Simulation summary

## In₂GaAsSb₂ [Imm2], (010) slab, film thickness 6.7 Å
PBE results
ionization potential: 4.44 eV

## ordered Na₀.₅Li₀.₅MnO₂ [Pmm2]
PBEsol results
formation energy: -1.78 eV per atom

## IrCoSi4 [R-3m], (11-20) surface, 7.8 Å film
MACE-MPA-0 (machine-learned potential) results
surface energy: 1.52 J/m²

## Ta₄SiC₃ [Pm3̄m]
PBE results
density of states within about 0.4 eV of the Fermi level: 0.390 states/eV per atom
shear modulus (Hill average): 157.1 GPa
Young's modulus (Hill average): 391.6 GPa
highest zone-centre vibration of the computed cell: 561.4 cm⁻¹
Poisson's ratio (Hill average): 0.247
longitudinal speed of sound in a polycrystal: 6.012 km/s

## Ga₂AlAs₃ [Imm2], (100) slab, film thickness 4.0 Å
PBEsol results
electron affinity: 3.75 eV

## WMoSe3Te [P3m1], As substituting for Te, 1 in 4
rev-vdW-DF2 results
lattice constant a: 3.348 Å
lattice constant c: 13.22 Å
mean distance from the doped site to its 3 nearest neighbours: 2.568 Å
change in volume per atom: -1.331 %

## Ta₂NbSi₆ [C222], (001) slab, film thickness 6.6 Å
rev-vdW-DF2 results
work function: 4.55 eV

## MoSeTe [Pmma], sheet, 2 layers
LDA results
mean electron effective mass: 0.67 electron masses

## ordered PbZr₀.₅Ti₀.₅O₃ [P4/mmm]
r2SCAN results
bulk modulus: 183 GPa
lab value: PbZr0.5Ti0.5O3 (alloy): bulk modulus 76 GPa (ceramic, sample possibly porous)

## NbMo2 [P-3m1], (10-10) surface, 5.3 Å film
PBE results
remark: doubtful: the cells may differ in a second way, such as a distortion that only some of them made, so their differences needn't come from the stated change
density of states within about 0.2 eV of the Fermi level: 1.133 states/eV per atom

## ordered Al₀.₇₅Ga₀.₂₅As [P4̄3m]
r2SCAN results
remark: doubtful: it includes the strain energy of another functional's geometry
energy of mixing from GaAs and AlAs in the F-43m structure: 2.482 meV/atom

## delta′-LiAl₃, (311) slab, film thickness 12.1 Å
r2SCAN results
surface energy: 1.02 J/m²

## Li₃Bi (lithium bismuthide) [P6₃/mmc], (101̄0) slab, film thickness 8.3 Å
PBE results
mean distance to the nearest neighbour: 2.658 Å
distance between the film's outermost nuclei: 6.594 Å
shortest distance between two atoms: 2.604 Å

## HfSe₂ (hafnium diselenide) [P2₁/c], (001) slab, film thickness 6.6 Å
r2SCAN results
theoretical smallest direct gap: 1.743 eV
lab value: bulk HfSe2 (1T, P-3m1): smallest direct gap 2.02 eV (reflectivity)

## Pt₃PdBi₇Sb [R3]
PBE results
formation energy: -0.25 eV per atom

## InGaAlAsSb₂ [C222]
r2SCAN results
formation energy: 0.05 eV per atom